DFT results

## tetragonal BSi₂As (I4̄2d), +1% biaxial strain in the (100) plane
HSE06 results
volume: 16.4 Å³/atom

## Hf2TiTe3H6 (Cm)
r2SCAN results
remark: without LO-TO splitting
highest zone-center phonon: 1315 cm-1

## trigonal Ga₂AlAs₃ (P3m1), on the lattice of Ga2AlP3
TASK results
calculated band gap: 2.12 eV

## rhombohedral Zn₆PbS₆Se (R3m)
Hartree-Fock results
calculated smallest direct gap: 6.675 eV

## orthorhombic ZnCd₄SSe₄ (Imm2)
WC results
volume: 26.5 Å³/atom

## rhombohedral Ti₂Si₅C₇ (R3m)
B3LYP results
calculated band gap: 2.25 eV

## monoclinic NaLiAu₂F₈ (C2/m), +3.6% biaxial strain in the (001) plane, other dimensions held
PBEsol results
lowest optical phonon at the zone centre (negative if imaginary): -99.63 cm⁻¹

## tetragonal ordered Mg₀.₅Zn₀.₅O (P4/nmm), -3% biaxial strain in the (001) plane
WC results
calculated smallest direct gap: 3.110 eV
observed: Mg0.5Zn0.5O (alloy, P63mc): band gap = 4.5 eV (film)